DFT results

Hf4ZrC2N3 in Imm2, +1% biaxial strain in the (001) plane | vdW-DF-cx | density of states within about 0.2 eV of the Fermi level: 0.272 states/eV per atom
magnesium chromium selenide (MgCr2Se4) in Fd-3m, 5 GPa | PBE | lattice constant a: 10.53 Å | density: 5.059 g/cm³ | mean distance to the nearest neighbour: 2.504 Å | mean distance from the Se site to its 4 nearest neighbours: 2.508 Å
SrTiO3 in P4mm | PBE+U | calculated smallest direct gap: 2.853 eV; vs experiment: SrTiO3 (cubic perovskite, Pm-3m): smallest direct gap 3.75 eV (Γ-Γ)
AgIn2 in R3m, at 0.5 GPa | PET-MAD-S 1.6 (machine-learned potential) | volume: 22.4 Å³ per atom; vs experiment: AgIn2 (I4/mcm) at ambient pressure: volume 22.17 Å³/atom (diffraction)
Fe2CoNi intermetallic in Fm-3m, 6 GPa | PBEsol | calculated band gap: 0.00 eV
3C-SiC in F-43m, under biaxial strain of +2% in the (001) plane | PBEsol | energy relative to the unstrained cell: 10.59 meV/atom | mean in-plane stress, positive in tension: 8.032 GPa
tantalum nitride (TaN) in P63/mmc, (11-20) biaxial strain, ε∥ = -1.5%, ε⊥ = 0 | SCAN | calculated band gap: 0.00 eV; vs experiment: unstrained TaN (ε, hexagonal B35): band gap 0 eV (a metal, no gap)
indium aluminum nitride (InAlN2) in P3m1 | PBE+D3 | hole mass (harmonic mean over directions): 0.503 m_e